First-principles data

HSE06 run on monoclinic CsLiCuAgBr4 (space group C2) (remark: doubtful: two programs disagree under PBEsol) finished: V/N = 34.4 Å³/atom
r2SCAN run on orthorhombic Tl2LiAgIBrCl2 (space group Pmm2) finished: V/N = 29.9 Å³/atom
LDA run on trigonal K2Pb2Ge2O7 (space group P-3) finished: V/N = 16.7 Å³/atom
PBEsol run on TiPdZnAl (space group F-43m) finished: V/N = 14.6 Å³/atom
r2SCAN run on orthorhombic ScHfGe4 (space group Amm2) finished: V/N = 18.1 Å³/atom
PET-OMAD-S (machine-learned potential) run on Ba4Si5Ge3 (space group R3) finished: V/N = 25.7 Å³/atom
r2SCAN run on Fr8Hg2As3P (space group Pm) finished: V/N = 49.5 Å³/atom
r2SCAN run on In3GaAsSb3 (space group R3m) finished: V/N = 31.9 Å³/atom
PBEsol run on antiferrodistortive STO finished: V/N = 11.8 Å³/atom [experimental value: volume 11.84 Å³/atom (diffraction)]
MACE-MPA-0 (machine-learned potential) run on tetragonal Mo2WAl (space group P4/mmm) finished: V/N = 15.4 Å³/atom
PBEsol run on monoclinic Mg3Au2InGe3 (space group Cm) finished: V/N = 20.1 Å³/atom
PET-OMat-S (machine-learned potential) run on triclinic Zr10MoW (space group P-1) finished: V/N = 21.9 Å³/atom
SevenNet-l3i5 (machine-learned potential) run on tetragonal Pd4Au5 (space group I4/mmm) finished: V/N = 16.8 Å³/atom
PBEsol run on CGe3 (space group Pmmn) finished: V/N = 16.9 Å³/atom
PET-OMAD-S (machine-learned potential) run on monoclinic CdHg2SeTe2 (space group C2) finished: V/N = 28.7 Å³/atom
PET-OMat-S (machine-learned potential) run on tetragonal Rh3Cu4 (space group I4/mmm) finished: V/N = 12.9 Å³/atom
optPBE-vdW run on rhombohedral Zn4Cu3Ag (space group R-3m) finished: V/N = 14.2 Å³/atom
PBEsol run on monoclinic LaCu2Ag2Si2 (space group P2/m) finished: V/N = 16.9 Å³/atom
PBEsol+D3(BJ) run on tetragonal Ca3PClI2 (space group P4/mmm) finished: V/N = 29.3 Å³/atom
r2SCAN run on monoclinic RhCo4Pt3 (space group C2/m) finished: V/N = 13.2 Å³/atom
PET-MAD-S 1.6 (machine-learned potential) run on cubic Nb6CuPb (space group Pm-3) finished: V/N = 18.1 Å³/atom
PET-OMat-S (machine-learned potential) run on trigonal TiNi2Si6 (space group P-3m1) finished: V/N = 14.4 Å³/atom
PET-MAD-S 1.6+D3(BJ) (machine-learned potential) run on rhombohedral MgPdF6 (space group R-3) finished: V/N = 11.7 Å³/atom [experimental value: volume 12.06 Å³/atom (diffraction)]
HSE06 run on monoclinic InAl3As2Sb2 (space group Cm) finished: V/N = 27.3 Å³/atom